Relaxed structures from a DFT study of Rh on In's site in InSb (F-43m)

They can include metastable forms and reference structures, such as a clean host or a free molecule. Learned potentials proposed many of the starting structures, and made any amorphous part.

A periodic cell (In63RhSb64, charge -1, net moment 1 μB), relaxed in r2SCAN+rVV10 with forces of up to 0.12 eV/Å left:
128
Lattice="-13.0415 0 13.0415 0 13.0415 13.0415 -13.0415 13.0415 0" pbc="T T T"
In -3.244 6.488 3.243
In -6.527 9.771 3.25
Sb -4.884 4.873 4.885
Sb -8.149 8.137 4.89
Sb -11.394 11.408 4.88
Sb -14.658 14.674 4.874
In -6.518 6.499 6.518
In -16.304 9.8 6.503
In -9.78 9.765 6.524
In -3.255 9.77 6.516
In -13.032 13.04 6.503
In -6.521 13.035 6.519
In -16.292 16.281 6.516
Sb -4.889 8.138 8.147
Sb -14.661 11.414 8.147
Sb -11.403 14.672 8.144
Sb -14.668 17.928 8.146
Sb -8.155 4.872 8.154
Sb -11.411 8.134 8.159
Sb -8.146 11.403 8.151
Sb -17.934 14.666 8.156
In -9.793 6.485 9.797
In -13.043 9.775 9.784
In -6.514 9.768 9.784
In -16.3 13.035 9.786
In -9.773 13.045 9.779
In -19.579 16.277 9.796
In -13.03 16.306 9.778
In -16.298 19.553 9.784
Sb -11.422 4.843 11.422
Sb -14.668 8.139 11.415
Sb -8.153 8.136 11.41
Sb -17.941 11.413 11.419
Sb -11.404 11.408 11.409
Sb -4.869 11.411 11.396
Sb -21.226 14.66 11.425
Sb -14.667 14.676 11.409
Sb -8.138 14.671 11.408
Sb -17.939 17.925 11.412
Sb -11.407 17.944 11.409
Sb -14.667 21.207 11.4
Rh -13.031 0.027 13.036
In -13.044 6.489 13.046
In -16.305 9.774 13.038
In -9.777 9.774 13.047
In -13.04 13.039 13.041
In -6.495 13.039 13.034
In -16.305 16.301 13.047
In -9.775 16.305 13.032
In -19.551 19.569 13.05
In -13.041 19.582 13.04
In -19.588 13.034 13.052
In -22.88 16.234 13.096
In -16.224 22.895 13.052
Sb -14.5 24.649 14.505
Sb -24.623 14.519 14.556
Sb -17.898 21.234 14.65
Sb -14.664 4.843 14.666
Sb -17.929 8.136 14.673
Sb -11.411 8.137 14.668
Sb -21.221 11.405 14.679
Sb -14.674 11.406 14.673
Sb -8.139 11.414 14.664
Sb -17.942 14.669 14.671
Sb -11.409 14.676 14.667
Sb -4.86 14.67 14.657
Sb -21.205 17.924 14.668
Sb -14.672 17.941 14.668
Sb -8.143 17.928 14.669
Sb -11.404 21.208 14.668
In -13.051 22.892 16.235
In -16.228 26.06 16.237
In -13.036 9.774 16.302
In -16.308 13.043 16.302
In -9.78 13.038 16.298
In -22.856 13.081 16.27
In -26.026 16.265 16.276
In -19.56 16.317 16.302
In -13.05 16.302 16.299
In -6.505 16.281 16.285
In -22.806 19.572 16.315
In -16.296 19.59 16.292
In -9.784 19.554 16.296
In -19.537 22.839 16.303
Sb -14.671 8.136 17.924
Sb -17.936 11.403 17.929
Sb -11.415 11.414 17.935
Sb -21.197 14.681 17.925
Sb -14.676 14.67 17.934
Sb -8.148 14.668 17.928
Sb -24.444 17.939 17.932
Sb -11.415 17.925 17.935
Sb -17.929 17.956 17.924
Sb -21.184 21.22 17.933
Sb -14.655 21.233 17.902
Sb -17.905 24.485 17.907
In -13.053 13.036 19.578
In -22.815 16.32 19.567
In -16.305 16.318 19.555
In -9.79 16.28 19.569
In -26.072 19.57 19.571
In -19.562 19.583 19.562
In -13.047 19.569 19.552
In -22.816 22.84 19.579
In -19.56 26.074 19.56
Sb -14.681 11.403 21.208
Sb -17.925 14.682 21.193
Sb -11.425 14.664 21.215
Sb -14.672 17.925 21.203
Sb -21.192 17.955 21.197
Sb -24.461 21.22 21.204
Sb -17.934 21.22 21.187
Sb -21.215 24.485 21.214
In -16.265 13.081 22.848
In -19.561 16.319 22.819
In -22.823 19.593 22.825
In -16.315 19.573 22.811
In -19.584 22.84 22.818
In -13.092 16.238 22.873
In -26.043 22.876 22.869
In -22.896 26.042 22.888
Sb -17.927 17.937 24.449
Sb -21.211 21.224 24.465
Sb -14.548 14.512 24.615
Sb -24.622 24.607 24.609
In -16.262 16.258 26.024
In -22.884 22.882 26.039
In -19.572 19.57 26.07

A periodic cell (In26RhSb27, charge +2), relaxed in HSE06:
54
Lattice="9.7811 0 -9.7811 0 9.7811 -9.7811 9.7811 9.7811 0" pbc="T T T"
Sb 11.178 11.233 -18.125
Sb 14.661 14.647 -17.96
Sb 18.035 18.086 -18.002
In 12.994 9.794 -16.332
Sb 14.673 11.428 -14.683
Sb 11.416 14.64 -14.694
Sb 17.926 14.645 -14.679
Sb 14.669 17.877 -14.685
Sb 11.41 8.169 -14.649
Sb 8.142 11.405 -14.62
In 9.777 9.771 -13.006
In 13.034 13.031 -13.034
In 16.31 16.279 -13.034
Sb 11.411 4.91 -11.421
Sb 8.138 8.135 -11.41
Sb 14.684 8.175 -11.419
Sb 4.903 11.396 -11.411
Sb 11.411 11.409 -11.409
Sb 14.678 14.644 -11.41
Sb 8.175 14.688 -11.405
Sb 11.312 18.078 -11.365
Sb 18.154 11.25 -11.242
In 9.777 6.527 -9.789
In 3.237 6.56 -9.774
In 6.528 9.769 -9.783
In 13.03 9.772 -9.791
In 9.781 13.032 -9.791
Rh 9.777 19.443 -9.802
In 6.559 3.228 -9.74
Sb 8.146 4.907 -8.156
Sb 11.413 8.139 -8.171
Sb 4.875 8.17 -8.159
Sb 8.148 11.41 -8.175
Sb 14.654 11.398 -8.165
Sb 11.39 14.684 -8.177
In 3.272 3.309 -6.553
In 13.029 6.498 -6.554
In 9.782 9.777 -6.568
In 6.526 13.036 -6.553
In 6.502 0.065 -6.489
In 9.706 3.241 -6.526
In 6.49 6.534 -6.518
In 0.035 6.552 -6.518
Sb 11.42 11.406 -4.958
Sb 4.892 4.888 -4.895
Sb 8.152 8.168 -4.928
In 3.283 0.063 -3.308
In 0.075 3.248 -3.275
In 3.293 6.534 -3.271
In 9.755 6.546 -3.285
In 6.513 3.304 -3.235
In 6.569 9.793 -3.243
In 3.213 3.223 -0.053
In 6.548 6.563 -0.025

A periodic cell (In26RhSb27, charge +1, net moment 1 μB), relaxed in HSE06:
54
Lattice="9.7811 0 -9.7811 0 9.7811 -9.7811 9.7811 9.7811 0" pbc="T T T"
Sb 11.284 11.188 -18.038
Sb 18.044 18.102 -18.049
Sb 14.67 14.668 -17.941
In 9.793 6.586 -16.31
In 13.045 9.793 -16.285
In 9.786 12.987 -16.307
Sb 14.669 11.441 -14.665
Sb 11.405 14.668 -14.663
Sb 17.936 14.666 -14.669
Sb 14.668 17.912 -14.666
Sb 11.425 8.156 -14.643
Sb 8.159 11.405 -14.627
In 6.522 6.508 -13.025
In 9.786 9.763 -13.008
In 13.032 13.05 -13.021
Sb 11.404 4.847 -11.398
Sb 8.156 8.125 -11.396
Sb 14.651 8.153 -11.423
Sb 4.917 11.401 -11.391
Sb 11.402 11.417 -11.4
Sb 8.161 14.702 -11.398
Sb 14.669 14.664 -11.387
Sb 18.047 11.176 -11.299
Sb 11.279 18.101 -11.299
In 9.777 6.484 -9.775
In 3.232 6.589 -9.755
In 16.322 6.582 -9.789
In 6.542 9.762 -9.767
In 13.014 9.76 -9.788
In 3.232 12.982 -9.771
In 16.329 12.98 -9.759
In 9.775 13.052 -9.779
Rh 9.776 19.546 -9.779
Sb 11.399 8.125 -8.157
Sb 8.151 11.418 -8.154
Sb 14.633 11.397 -8.157
Sb 11.391 14.699 -8.158
Sb 8.159 4.846 -8.145
Sb 4.904 8.157 -8.128
In 6.519 0.068 -6.507
In 3.247 3.296 -6.532
In 6.518 6.492 -6.518
In 13.034 6.509 -6.524
In 9.769 9.762 -6.545
In 6.525 13.049 -6.529
Sb 4.888 4.874 -4.886
Sb 8.134 8.151 -4.91
Sb 11.398 11.402 -4.928
In 3.259 0.069 -3.259
In 3.258 6.492 -3.251
In 6.508 9.781 -3.273
In 6.529 3.292 -3.236
In 9.772 6.578 -3.245
In 9.789 12.988 -3.238

A periodic cell (In26RhSb27), relaxed in HSE06:
54
Lattice="9.7811 0 -9.7811 0 9.7811 -9.7811 9.7811 9.7811 0" pbc="T T T"
In 13.009 12.958 -19.505
Sb 18.13 18.169 -18.134
Sb 14.684 14.692 -17.954
Sb 11.381 11.129 -17.944
In 9.777 6.621 -16.35
In 9.839 12.965 -16.323
In 16.314 13.072 -16.312
In 13.05 16.298 -16.298
Sb 14.671 11.468 -14.672
Sb 11.398 14.692 -14.657
Sb 17.954 14.689 -14.679
Sb 14.673 17.951 -14.67
Sb 11.431 8.142 -14.643
Sb 8.165 11.415 -14.649
In 9.788 9.769 -13.025
In 13.034 13.072 -13.024
In 16.297 16.297 -13.041
Sb 11.391 4.803 -11.389
Sb 8.16 8.129 -11.402
Sb 14.642 8.133 -11.43
Sb 17.952 11.094 -11.406
Sb 4.91 11.411 -11.393
Sb 11.406 11.422 -11.406
Sb 8.158 14.71 -11.408
Sb 14.665 14.688 -11.38
Sb 11.203 18.168 -11.219
Rh 9.779 0.191 -9.785
In 9.781 6.476 -9.78
In 3.203 6.623 -9.775
In 16.358 6.617 -9.774
In 6.538 9.768 -9.772
In 13.024 9.764 -9.791
In 16.344 12.947 -9.82
In 9.779 13.064 -9.782
Sb 8.174 4.802 -8.168
Sb 11.402 8.126 -8.159
Sb 8.155 11.422 -8.155
Sb 14.647 11.406 -8.164
Sb 11.402 14.706 -8.154
Sb 4.917 8.143 -8.129
In 6.563 0.053 -6.557
In 3.253 3.29 -6.53
In 6.545 6.463 -6.549
In 3.327 9.772 -6.45
In 9.772 9.765 -6.536
Sb 4.891 4.882 -4.889
Sb 8.132 8.13 -4.921
Sb 11.4 11.409 -4.916
In 6.441 9.75 -3.344
In 3.222 0.052 -3.219
In 6.532 3.287 -3.245
In 3.232 6.464 -3.235
In 9.797 6.613 -3.214
In 9.739 12.955 -3.228

A periodic cell (In26RhSb27, charge -1, net moment 1 μB), relaxed in HSE06:
54
Lattice="9.7811 0 -9.7811 0 9.7811 -9.7811 9.7811 9.7811 0" pbc="T T T"
In 16.351 16.346 -19.553
In 12.987 12.981 -19.491
Sb 18.149 18.06 -18.162
Sb 11.315 11.209 -18.001
Sb 14.667 14.689 -17.953
In 19.537 16.345 -16.357
In 13.033 9.809 -16.301
In 9.85 12.994 -16.337
In 16.281 13.055 -16.308
In 13.052 16.31 -16.296
Sb 11.419 8.129 -14.682
Sb 8.167 11.406 -14.686
Sb 14.658 11.416 -14.684
Sb 11.404 14.689 -14.672
Sb 17.922 14.688 -14.687
Sb 14.662 17.988 -14.679
In 9.786 9.758 -13.052
In 16.286 9.813 -13.066
In 13.042 13.054 -13.052
In 16.275 16.311 -13.06
In 13.02 6.492 -13.027
In 6.506 13.018 -13.048
In 19.483 12.991 -13.013
In 9.789 16.338 -13.01
Sb 11.395 4.826 -11.411
Sb 8.148 8.133 -11.412
Sb 14.674 8.134 -11.436
Sb 18.011 11.187 -11.354
Sb 4.865 11.401 -11.394
Sb 11.408 11.406 -11.423
Sb 8.134 14.661 -11.43
Sb 14.658 14.687 -11.405
Sb 11.161 18.059 -11.215
In 16.345 12.979 -9.857
Rh 9.777 0.099 -9.787
In 9.775 6.478 -9.787
In 6.505 9.758 -9.778
In 13.041 9.759 -9.801
In 9.771 13.041 -9.79
In 12.967 16.352 -9.803
Sb 8.153 4.828 -8.164
Sb 11.398 8.136 -8.165
Sb 8.133 11.407 -8.158
Sb 14.677 11.403 -8.182
Sb 4.869 8.133 -8.146
Sb 11.407 14.659 -8.15
In 16.39 9.787 -6.616
In 6.527 6.494 -6.549
In 9.76 9.762 -6.526
In 13.043 13.026 -6.525
Sb 4.884 4.877 -4.896
Sb 8.125 8.132 -4.898
Sb 11.379 11.41 -4.894
In 12.935 9.788 -3.181

A periodic cell (In26RhSb27, charge -2), relaxed in HSE06:
54
Lattice="9.7811 0 -9.7811 0 9.7811 -9.7811 9.7811 9.7811 0" pbc="T T T"
In 12.959 12.991 -19.48
Sb 18.193 17.976 -18.168
Sb 11.216 11.232 -18.103
Sb 14.651 14.676 -17.948
In 12.954 9.871 -16.377
In 9.861 13.003 -16.369
In 16.437 19.527 -16.439
In 16.258 13.039 -16.294
In 13.064 16.314 -16.286
Sb 11.418 8.136 -14.708
Sb 8.171 11.407 -14.711
Sb 14.649 11.37 -14.693
Sb 11.409 14.676 -14.692
Sb 17.894 14.691 -14.682
Sb 14.656 18.028 -14.684
In 9.789 9.761 -13.066
In 6.501 12.994 -13.054
In 13.056 13.041 -13.076
In 16.258 16.333 -13.071
In 13.04 6.539 -13.028
In 16.352 9.877 -13.007
In 19.466 13.039 -13.009
In 9.805 16.298 -13.01
In 12.889 19.532 -12.917
Sb 11.411 4.865 -11.422
Sb 8.145 8.144 -11.414
Sb 14.72 8.147 -11.423
Sb 4.84 11.402 -11.391
Sb 11.419 11.402 -11.426
Sb 8.129 14.633 -11.434
Sb 14.655 14.692 -11.425
Sb 18.077 11.272 -11.303
Sb 11.131 17.99 -11.183
In 16.353 13.02 -9.881
In 9.779 6.492 -9.783
In 6.49 9.761 -9.774
In 13.066 9.763 -9.797
Rh 19.518 9.793 -9.81
In 9.78 13.034 -9.781
In 12.967 16.321 -9.814
In 6.575 16.31 -9.75
Sb 8.139 4.863 -8.154
Sb 11.408 8.149 -8.157
Sb 14.715 11.408 -8.185
Sb 4.838 8.142 -8.147
Sb 8.132 11.401 -8.146
Sb 11.429 14.632 -8.129
In 9.751 16.299 -6.559
In 6.522 6.537 -6.536
In 9.767 9.765 -6.501
In 13.067 12.995 -6.507
Sb 4.891 4.888 -4.89
Sb 8.136 8.14 -4.861
Sb 11.377 11.419 -4.861

A periodic cell (In26RhSb27, charge -4), relaxed in HSE06:
54
Lattice="9.7811 0 -9.7811 0 9.7811 -9.7811 9.7811 9.7811 0" pbc="T T T"
In 12.957 12.94 -19.462
In 16.374 16.402 -19.406
Sb 11.182 11.181 -18.165
Sb 14.653 14.644 -17.967
Sb 18.05 18.182 -18.023
In 12.953 9.904 -16.394
In 9.885 12.938 -16.388
In 19.422 16.381 -16.356
In 16.263 13.063 -16.256
In 13.028 16.237 -16.313
In 16.301 19.497 -16.286
Sb 11.401 8.164 -14.719
Sb 8.128 11.449 -14.68
Sb 14.672 11.357 -14.671
Sb 11.37 14.648 -14.69
Sb 14.68 17.845 -14.666
Sb 17.979 14.629 -14.634
In 9.782 9.797 -13.071
In 13.081 13.063 -13.085
In 13.031 6.59 -13.013
In 6.568 13.117 -12.996
In 16.327 16.232 -13.022
In 9.936 16.407 -12.962
In 13.066 19.493 -13.034
In 16.403 9.928 -12.933
In 19.483 12.922 -12.936
Sb 11.432 4.859 -11.42
Sb 8.157 8.151 -11.405
Sb 14.729 8.175 -11.39
Sb 4.89 11.449 -11.43
Sb 11.417 11.437 -11.415
Sb 14.711 14.628 -11.372
Sb 8.178 14.796 -11.383
Sb 11.327 18.179 -11.287
Sb 18.185 11.174 -11.149
In 16.405 12.931 -9.853
In 12.998 16.376 -9.921
In 9.783 6.471 -9.777
In 6.498 9.797 -9.775
In 13.073 9.801 -9.773
In 9.786 13.101 -9.776
Rh 9.797 19.431 -9.766
Sb 4.85 8.162 -8.159
Sb 11.41 8.152 -8.151
Sb 11.402 14.783 -8.163
Sb 8.142 4.862 -8.124
Sb 8.152 11.437 -8.14
Sb 14.684 11.444 -8.112
In 3.235 3.334 -6.54
In 6.551 6.591 -6.52
In 9.792 9.8 -6.482
Sb 4.899 4.946 -4.878
Sb 11.454 11.438 -4.867
Sb 8.172 8.179 -4.825

A periodic cell (In26RhSb27, charge -3, net moment 1 μB), relaxed in HSE06:
54
Lattice="9.7811 0 -9.7811 0 9.7811 -9.7811 9.7811 9.7811 0" pbc="T T T"
In 12.978 12.984 -19.466
In 16.373 16.357 -19.455
Sb 11.242 11.247 -18.094
Sb 18.139 18.082 -18.109
Sb 14.664 14.669 -17.942
In 12.973 9.884 -16.367
In 9.876 12.988 -16.36
In 16.394 19.5 -16.371
In 16.272 13.051 -16.267
In 13.063 16.29 -16.282
In 19.477 16.345 -16.35
Sb 11.412 8.151 -14.71
Sb 8.154 11.431 -14.694
Sb 14.673 11.367 -14.668
Sb 11.405 14.67 -14.678
Sb 17.941 14.67 -14.654
Sb 14.678 17.967 -14.665
In 9.792 9.787 -13.064
In 13.076 13.052 -13.069
In 13.038 6.569 -13.014
In 16.381 9.892 -12.963
In 19.485 12.996 -12.975
In 6.537 13.056 -13.021
In 16.293 16.295 -13.046
In 9.889 16.356 -12.972
In 12.971 19.502 -12.952
Sb 11.426 4.869 -11.412
Sb 8.157 8.155 -11.404
Sb 14.73 8.159 -11.395
Sb 4.867 11.429 -11.404
Sb 11.424 11.422 -11.411
Sb 8.157 14.717 -11.405
Sb 14.687 14.67 -11.395
Sb 18.111 11.261 -11.244
Sb 11.227 18.088 -11.21
In 16.377 12.991 -9.86
In 12.988 16.353 -9.865
Rh 9.78 0.023 -9.777
In 9.789 6.493 -9.771
In 6.501 9.787 -9.767
In 13.079 9.789 -9.775
In 9.791 13.077 -9.771
Sb 8.149 4.87 -8.133
Sb 4.851 8.154 -8.148
Sb 11.419 8.157 -8.142
Sb 8.153 11.424 -8.136
Sb 14.716 11.428 -8.14
Sb 11.429 14.709 -8.134
In 3.273 3.271 -6.514
In 6.546 6.57 -6.521
In 9.789 9.79 -6.48
Sb 4.901 4.924 -4.878
Sb 11.426 11.431 -4.85
Sb 8.168 8.159 -4.832

A periodic cell (In26RhSb27, charge -1, net moment 3 μB), relaxed in HSE06:
54
Lattice="9.7811 0 -9.7811 0 9.7811 -9.7811 9.7811 9.7811 0" pbc="T T T"
In 12.976 12.974 -19.553
In 16.315 16.333 -19.526
Sb 11.231 11.251 -18.114
Sb 14.643 14.64 -17.962
Sb 18.002 18.041 -18.022
In 12.974 9.837 -16.371
In 9.795 12.974 -16.368
In 16.279 13.039 -16.302
In 13.027 16.268 -16.315
In 19.512 16.336 -16.333
Sb 11.405 8.153 -14.7
Sb 8.137 11.411 -14.679
Sb 14.659 11.384 -14.684
Sb 11.381 14.64 -14.697
Sb 17.937 14.645 -14.67
Sb 14.66 17.903 -14.682
In 9.774 9.771 -13.056
In 13.042 13.038 -13.064
In 13.037 6.54 -13.049
In 16.348 9.841 -12.992
In 19.532 12.986 -12.998
In 9.821 16.334 -13.023
In 16.297 16.273 -13.046
Sb 11.411 4.878 -11.429
Sb 8.145 8.136 -11.418
Sb 14.682 8.157 -11.419
Sb 4.886 11.41 -11.425
Sb 11.402 11.408 -11.421
Sb 14.674 14.644 -11.405
Sb 8.151 14.7 -11.41
Sb 18.082 11.269 -11.256
Sb 11.324 18.041 -11.333
In 9.774 6.492 -9.788
In 6.508 9.77 -9.787
In 13.039 9.773 -9.788
In 9.774 13.047 -9.788
In 16.342 12.987 -9.804
In 13.013 16.334 -9.826
Rh 9.761 19.462 -9.798
Sb 11.399 8.139 -8.161
Sb 4.867 8.153 -8.155
Sb 8.142 11.408 -8.159
Sb 14.659 11.413 -8.152
Sb 11.396 14.698 -8.165
Sb 8.134 4.878 -8.148
In 6.517 6.54 -6.521
In 9.773 9.774 -6.52
In 16.303 9.768 -6.538
In 13.023 13.063 -6.534
Sb 4.885 4.898 -4.896
Sb 8.144 8.157 -4.874
Sb 11.408 11.413 -4.897
In 6.528 3.28 -3.255
In 13.023 9.767 -3.255

A periodic cell (In26RhSb27, charge +2), relaxed in DD-RSH-CAM:
54
Lattice="9.7811 0 -9.7811 0 9.7811 -9.7811 9.7811 9.7811 0" pbc="T T T"
Sb 11.159 11.222 -18.135
Sb 14.66 14.646 -17.967
Sb 18.04 18.098 -18
In 9.811 6.557 -16.301
In 12.985 9.806 -16.34
Sb 11.413 8.17 -14.652
Sb 14.673 11.424 -14.683
Sb 11.414 14.638 -14.695
Sb 17.928 14.643 -14.678
Sb 14.669 17.875 -14.685
Sb 8.143 11.406 -14.62
In 9.777 9.77 -13.007
In 13.036 13.032 -13.034
In 16.31 16.276 -13.034
Sb 11.412 4.907 -11.421
Sb 8.138 8.134 -11.41
Sb 14.689 8.176 -11.421
Sb 4.901 11.398 -11.409
Sb 11.412 11.408 -11.41
Sb 14.678 14.643 -11.404
Sb 8.175 14.692 -11.405
Sb 11.308 18.089 -11.368
Sb 18.172 11.24 -11.231
In 9.777 6.525 -9.789
In 3.23 6.567 -9.781
In 6.526 9.768 -9.781
In 13.032 9.771 -9.792
In 9.781 13.034 -9.791
Rh 9.777 19.431 -9.803
In 6.568 3.22 -9.749
Sb 8.145 4.904 -8.155
Sb 11.413 8.138 -8.171
Sb 4.869 8.171 -8.156
Sb 8.148 11.41 -8.174
Sb 14.657 11.398 -8.167
Sb 11.389 14.688 -8.177
In 3.271 3.309 -6.556
In 13.029 6.496 -6.555
In 9.781 9.776 -6.566
In 6.524 13.037 -6.553
In 6.503 0.062 -6.489
In 9.713 3.235 -6.531
In 6.49 6.536 -6.52
Sb 11.42 11.408 -4.958
Sb 4.892 4.887 -4.895
Sb 8.15 8.17 -4.925
In 3.283 0.061 -3.309
In 0.069 3.242 -3.269
In 3.292 6.536 -3.27
In 9.761 6.551 -3.283
In 6.514 3.304 -3.232
In 6.578 9.805 -3.235
In 3.203 3.214 -0.044
In 6.555 6.571 -0.017

A periodic cell (In26RhSb27, charge +1, net moment 1 μB), relaxed in DD-RSH-CAM:
54
Lattice="9.7811 0 -9.7811 0 9.7811 -9.7811 9.7811 9.7811 0" pbc="T T T"
Sb 11.271 11.177 -18.052
Sb 18.035 18.108 -18.038
Sb 14.672 14.669 -17.945
In 9.79 6.591 -16.311
In 13.037 9.806 -16.293
In 9.799 12.981 -16.314
In 13.034 16.288 -16.306
Sb 14.669 11.439 -14.665
Sb 11.401 14.669 -14.66
Sb 17.938 14.666 -14.671
Sb 14.668 17.909 -14.666
Sb 11.43 8.158 -14.646
Sb 8.162 11.409 -14.629
In 6.522 6.507 -13.025
In 9.787 9.762 -13.01
In 16.296 9.793 -13.047
In 6.529 13.073 -13.016
In 13.032 13.051 -13.021
Sb 11.405 4.841 -11.398
Sb 8.157 8.124 -11.395
Sb 14.654 8.154 -11.426
Sb 4.916 11.404 -11.387
Sb 11.403 11.417 -11.4
Sb 8.161 14.705 -11.398
Sb 14.667 14.665 -11.384
Sb 18.056 11.17 -11.29
Sb 11.29 18.107 -11.307
In 9.777 6.481 -9.775
In 3.231 6.595 -9.758
In 16.324 6.588 -9.785
In 6.54 9.761 -9.766
In 13.015 9.759 -9.789
In 3.226 12.977 -9.758
In 16.334 12.977 -9.768
In 9.775 13.053 -9.779
Rh 9.773 19.519 -9.782
Sb 11.399 8.123 -8.158
Sb 8.151 11.418 -8.154
Sb 14.634 11.398 -8.16
Sb 11.39 14.702 -8.159
Sb 8.16 4.84 -8.144
Sb 4.902 8.159 -8.124
In 6.515 0.069 -6.503
In 3.247 3.297 -6.533
In 6.52 6.492 -6.52
In 9.768 9.761 -6.544
In 6.524 13.05 -6.529
Sb 4.888 4.875 -4.885
Sb 8.13 8.152 -4.907
Sb 11.395 11.404 -4.928
In 3.263 0.071 -3.263
In 3.257 6.492 -3.25
In 9.776 6.584 -3.242
In 9.78 12.984 -3.233

A periodic cell (In26RhSb27), relaxed in DD-RSH-CAM:
54
Lattice="9.7811 0 -9.7811 0 9.7811 -9.7811 9.7811 9.7811 0" pbc="T T T"
In 13.003 12.952 -19.498
Sb 18.137 18.181 -18.142
Sb 14.684 14.693 -17.959
Sb 11.379 11.116 -17.946
In 9.771 6.626 -16.354
In 9.846 12.959 -16.328
In 16.315 13.076 -16.314
In 13.05 16.297 -16.297
Sb 8.165 11.416 -14.651
Sb 14.671 11.474 -14.672
Sb 11.394 14.693 -14.657
Sb 17.958 14.69 -14.678
Sb 14.673 17.954 -14.67
Sb 11.431 8.14 -14.645
In 9.788 9.769 -13.027
In 13.033 13.075 -13.022
In 16.296 16.296 -13.041
Sb 11.39 4.798 -11.388
Sb 8.16 8.128 -11.402
Sb 14.643 8.131 -11.43
Sb 17.952 11.082 -11.406
Sb 4.908 11.413 -11.393
Sb 11.406 11.422 -11.406
Sb 8.159 14.714 -11.409
Sb 14.666 14.689 -11.375
Sb 11.196 18.179 -11.211
Rh 9.778 0.197 -9.786
In 9.781 6.474 -9.78
In 3.198 6.628 -9.78
In 16.363 6.622 -9.768
In 6.537 9.768 -9.772
In 13.025 9.764 -9.791
In 16.349 12.941 -9.827
In 9.779 13.066 -9.783
Sb 8.175 4.797 -8.169
Sb 11.402 8.126 -8.159
Sb 8.155 11.422 -8.155
Sb 14.649 11.407 -8.165
Sb 11.401 14.709 -8.154
Sb 4.916 8.141 -8.129
In 6.567 0.049 -6.561
In 6.547 6.462 -6.551
In 3.252 3.29 -6.53
In 9.772 9.765 -6.535
In 3.33 9.773 -6.448
Sb 4.891 4.883 -4.888
Sb 8.133 8.128 -4.92
Sb 11.4 11.41 -4.914
In 6.438 9.75 -3.347
In 3.218 0.048 -3.215
In 6.533 3.287 -3.244
In 3.23 6.463 -3.232
In 9.803 6.619 -3.208
In 9.732 12.949 -3.223

A periodic cell (In26RhSb27, charge -1, net moment 1 μB), relaxed in DD-RSH-CAM:
54
Lattice="9.7811 0 -9.7811 0 9.7811 -9.7811 9.7811 9.7811 0" pbc="T T T"
In 12.986 12.98 -19.487
In 16.352 16.347 -19.549
Sb 18.149 18.058 -18.163
Sb 11.317 11.211 -18
Sb 14.666 14.69 -17.955
In 19.532 16.346 -16.359
In 13.034 9.811 -16.301
In 9.854 12.994 -16.338
In 16.282 13.057 -16.308
In 13.053 16.312 -16.295
Sb 11.419 8.126 -14.684
Sb 8.166 11.406 -14.688
Sb 14.657 11.419 -14.685
Sb 11.403 14.69 -14.673
Sb 17.924 14.689 -14.686
Sb 14.662 17.993 -14.679
In 9.786 9.758 -13.054
In 16.285 9.816 -13.066
In 13.042 13.056 -13.051
In 16.274 16.312 -13.061
In 13.019 6.492 -13.025
In 6.506 13.017 -13.048
In 19.475 12.989 -13.012
In 9.793 16.339 -13.009
Sb 11.395 4.822 -11.412
Sb 8.149 8.133 -11.412
Sb 14.677 8.133 -11.436
Sb 18.01 11.187 -11.354
Sb 4.862 11.401 -11.394
Sb 11.408 11.406 -11.422
Sb 8.133 14.662 -11.432
Sb 14.658 14.688 -11.403
Sb 11.162 18.057 -11.214
In 16.347 12.977 -9.864
Rh 9.779 0.1 -9.786
In 9.775 6.476 -9.787
In 6.504 9.757 -9.778
In 13.043 9.758 -9.801
In 9.771 13.043 -9.79
In 12.965 16.353 -9.808
Sb 8.151 4.823 -8.165
Sb 11.397 8.136 -8.165
Sb 8.134 11.408 -8.158
Sb 14.68 11.403 -8.182
Sb 4.867 8.131 -8.146
Sb 11.409 14.66 -8.148
In 6.528 6.494 -6.55
In 16.393 9.781 -6.62
In 9.76 9.762 -6.524
In 13.043 13.025 -6.525
Sb 4.885 4.878 -4.896
Sb 8.124 8.131 -4.896
Sb 11.379 11.411 -4.891
In 12.931 9.783 -3.178

A periodic cell (In26RhSb27, charge -2), relaxed in DD-RSH-CAM:
54
Lattice="9.7811 0 -9.7811 0 9.7811 -9.7811 9.7811 9.7811 0" pbc="T T T"
In 12.955 12.987 -19.474
Sb 18.198 17.979 -18.171
Sb 11.206 11.224 -18.113
Sb 14.651 14.678 -17.951
In 12.949 9.877 -16.381
In 9.867 13 -16.372
In 16.442 19.522 -16.443
In 16.257 13.039 -16.294
In 13.065 16.316 -16.285
Sb 11.42 8.137 -14.712
Sb 8.172 11.408 -14.714
Sb 14.648 11.366 -14.694
Sb 11.407 14.677 -14.692
Sb 17.893 14.692 -14.682
Sb 14.655 18.037 -14.684
In 9.789 9.761 -13.068
In 6.5 12.992 -13.055
In 13.057 13.041 -13.077
In 16.257 16.336 -13.072
In 13.04 6.54 -13.027
In 16.355 9.883 -13.004
In 19.461 13.039 -13.007
In 9.808 16.3 -13.007
In 12.885 19.527 -12.913
Sb 11.413 4.861 -11.423
Sb 8.146 8.144 -11.413
Sb 14.725 8.148 -11.424
Sb 4.837 11.402 -11.391
Sb 11.419 11.402 -11.426
Sb 8.128 14.635 -11.435
Sb 14.654 14.694 -11.424
Sb 18.085 11.268 -11.296
Sb 11.127 17.994 -11.178
In 16.356 13.018 -9.887
In 9.779 6.488 -9.782
In 6.488 9.761 -9.773
In 13.068 9.763 -9.797
Rh 19.516 9.788 -9.812
In 9.78 13.036 -9.781
In 12.964 16.323 -9.817
In 6.578 16.312 -9.746
Sb 8.139 4.859 -8.152
Sb 11.408 8.149 -8.157
Sb 14.718 11.408 -8.186
Sb 4.834 8.143 -8.146
Sb 8.133 11.401 -8.146
Sb 11.431 14.632 -8.127
In 9.748 16.3 -6.56
In 6.522 6.538 -6.536
In 9.767 9.765 -6.5
In 13.068 12.993 -6.506
Sb 4.891 4.89 -4.89
Sb 8.135 8.14 -4.857
Sb 11.377 11.42 -4.858
